FeRbCl4 (space group Pnma)
functional: HSE
theoretical smallest valence-to-conduction band separation at the same k-point: 3.69 eV

NpYBa2S6 (space group P21/c)
functional: HSE
theoretical smallest valence-to-conduction band separation at the same k-point: 1.79 eV

NiLa6Cl11 (space group C2/m)
functional: HSE
theoretical smallest valence-to-conduction band separation at the same k-point: 0.47 eV

RbIrF6 (space group P-1)
functional: HSE
theoretical smallest valence-to-conduction band separation at the same k-point: 2.01 eV

Bi2GeO5 (space group Cmc21)
functional: GW (G0W0@r²SCAN)
theoretical smallest valence-to-conduction band separation at the same k-point: 4.26 eV
quasiparticle weight at the valence band maximum: 0.77
quasiparticle renormalization factor Z at the CBM: 0.83
theoretical SOC-corrected band gap: 3.89 eV
theoretical lowest direct energy gap with spin–orbit effects: 4.05 eV
observed: Bi2GeO5 (orthorhombic, Cmc21): optical gap = 3.35 eV (powder, nanostructure, from absorption edge near 370 nm, nanosheet microflowers, UV-vis diffuse reflectance)

Tl2Ag3P3O12 (space group C2/c)
functional: HSE
theoretical smallest valence-to-conduction band separation at the same k-point: 2.10 eV
theoretical SOC-corrected band gap: 2.05 eV
theoretical lowest direct energy gap with spin–orbit effects: 2.05 eV

KSr(CO3)F (space group P-6m2)
functional: HSE
theoretical smallest valence-to-conduction band separation at the same k-point: 5.91 eV
theoretical SOC-corrected band gap: 5.91 eV
observed: optical gap = 6.36 eV (single crystal, UV transmission cut-off wavelength)

MoBi2O6 (space group Cmce)
functional: HSE
theoretical smallest valence-to-conduction band separation at the same k-point: 1.18 eV
theoretical SOC-corrected band gap: 1.02 eV
theoretical lowest direct energy gap with spin–orbit effects: 1.24 eV
observed: MoBi2O6 (Pca21): optical gap = 2.72 eV (direct transition assumed, diffuse reflectance Tauc plot)